rhombohedral PbGeSi₈ in R3m by r2SCAN → volume 22 Å³ per atom
GaSb in P42/mnm by MACE-MPA-0 (machine-learned potential) → volume 32 Å³ per atom
BaAu2InS4 in I222 by HISS → volume 25 Å³ per atom
cubic Sr₂AgAs in Fm-3m by r²SCAN+D3(BJ) → volume 27 Å³ per atom
BeH2 in I-42d by BEEF-vdW → volume 9 Å³ per atom [measured: BeH2 (Ibam): volume = 8.09 Å³/atom (diffraction)]
monoclinic Hg₃In₃As₂PSe₃ in Cm, (010) in-plane biaxial strain of +1.5% by r²SCAN+D3(BJ)-ATM → volume 29 Å³ per atom
tetragonal BeCu₂SiSe₄ in I-42m by HSE06 → volume 20 Å³ per atom
monoclinic La₄Ni₃PtZn₂ in Cm by PET-OMat-S (machine-learned potential) → volume 21 Å³ per atom
BaGaAlSe4 in P4/nbm by rMS-RPBEl → volume 31 Å³ per atom
tetragonal LaAu₂GeSi in I4mm by r2SCAN → volume 20 Å³ per atom
YScCO in P63mc by MS-B86bl → volume 16 Å³ per atom
tetragonal SrIrRhB₂ in I-4m2 by r²SCAN+rVV10 → volume 16 Å³ per atom